Computed values

- Co1 Cu2 in I4/mmm, (100)-oriented surface, t_film = 3.7 Å: r²SCAN E_vac − E_F 4.43 eV
- W2MoSi6 in C2/m, As substituting for Si (next to 2 Mo, 5 Si and 3 W), 1 in 30: PBEsol ΔE_sub 1.15 eV
- InSbSeTe2 in R3m, sheet, 2 layers: PBE+D3(BJ) average nearest-neighbour interatomic distance 2.917 Å, thickness between the outermost atoms 16.34 Å, mean interlayer spacing ⟨d⟩ 9.400 Å
- Al1 As2 Ga4 P1 Sb2 in Cm: PBE mixing enthalpy with respect to Cm Ga₄AlAs₃Sb₂ and Cm Ga₄AlP₃Sb₂ 3.854 meV atom⁻¹
- 6R-CaSi₂, neutral Si self-interstitial (Siᵢ), 24-atom supercell: PBEsol electronic density of states near the Fermi level (within about 0.4 eV) 0.260 states/eV per atom
- Pt1 Si1 Zr1 in Pnma, Pt-site Ir (Ir_Pt), doped with 25% iridium: PBEsol cell parameter a 6.575 Å, lattice parameter b 3.886 Å, lattice parameter c 7.513 Å, average nearest-neighbor distance at the 4-coordinate dopant site 2.456 Å, volume change per atom -0.478 %
- Cd2 Pb2 S3 Se1 in I4/mmm: LDA electronic density of states near the Fermi level (within about 0.4 eV) 0.154 states/eV per atom
- Au1 I4 Tl1 in P2₁/c, ultrathin sheet, 1 ML: HSE06@PBE CBM depth below vacuum 5.08 eV
- Cd1 Mg1 Se2 in P6₃mc, (101̄0)-oriented surface, t_film = 3.7 Å: PBE E_surf 0.27 J m-2
- Li2 O3 Si1 in Cmc2₁, (110)-oriented surface, t_film = 13.7 Å: PBE+D3(BJ) CBM depth below vacuum 2.34 eV
- Ir1 Si2 Ti1, (100) thin film, thickness ≈ 8 Å, indices referred to the ordered cell, Co substituted for the outermost Ir: PBE electronic density of states near the Fermi level (within about 0.2 eV) 0.655 states/eV per atom
- ZrSnS2Se2 in P2/m: optB86b-vdW (remark: doubtful: it includes the strain energy of another functional's geometry) enthalpy of formation -0.95 eV per atom
- Al3 Pt2 in P3̄m1, Pt-site Ni (Ni_Pt), 1 of 12 replaced: PBEsol ΔE_sub 1.08 eV
- In1 Sb1, (110) thin film, t ≈ 9 Å, outermost Sb atoms replaced with P: r2SCAN+rVV10 CBM depth below vacuum 4.27 eV
- Cs1 Mn2 P2 in I4/mmm, (101)-oriented surface, t_film = 3.7 Å: LDA max. atomic spin moment m_s 2.849 μ_B
- B1 C1 La1 in I4mm, La-site Ca (Ca_La), 1 of 8 replaced: PBEsol electronic density of states near the Fermi level (within about 0.4 eV) 0.431 states/eV per atom
- Nowotny–Juza LiZnN, (110)-oriented surface, t_film = 10.4 Å: RPBE+D3 calculated direct gap E_g,dir 0.538 eV [experimental value: bulk LiZnN (F-43m): band gap = 1.91 eV (at an unstated temperature)]
- Se1 Te1 Zn2 in R3m: PBEsol calculated largest eigenvalue gap in the neighborhood of the Fermi level 0.503 eV, calculated energy of the lowest unoccupied state relative to the highest occupied state 0.503 eV [experimental value: ZnSe0.5Te0.5 (alloy, F-43m): band gap = 2.12 eV]
- Pb3 Se2 Te1 in C2/m, (010)-oriented surface, t_film = 13.4 Å: PBE E_surf 0.25 J m-2
- C15 MgZn2 in Fd-3m, Hf substituting for Mg, 1 in 8: PET-MAD-S 1.6 (machine-learned potential) ΔE_sub -0.33 eV
- As2 Bi2 Se1 Te5 in P2/m: PET-OMAD-S+D3(BJ) (machine-learned potential) bulk modulus B 47 GPa
- O6 Pb1 Sr1 Ti2 in P4mm: PBEsol enthalpy of formation -2.79 eV per atom
- hexagonal WSi₂ in P6₂22, W-site Mn (Mn_W), 1 of 9 replaced: r²SCAN ΔE_sub 0.65 eV
- Mg3 O4 Zn1 in Cmmm, neutral Zn vacancy (V_Zn), 32-site supercell, all Δμ = 0 relative to the elemental phases: r²SCAN energy of formation 5.82 eV